compound	symmetry	method	remark	volume per atom [A^3/atom]	measured
beta-HgS	F-43m	PBEsol+D3(BJ)	-	25.2	volume 25.05 Å³/atom (diffraction)
Ga₄Pt	No. 68	PET-OMat-S (machine-learned potential)	doubtful: it relaxed to a cell whose proportions differ from the given one's by over 8%	19.2	-
Ti₄HfN₅	No. 71	GGA-PBEsol	-	9.8	-
SnTiGe₄O₁₂	No. 5	SevenNet-l3i5 (machine-learned potential)	-	13.7	-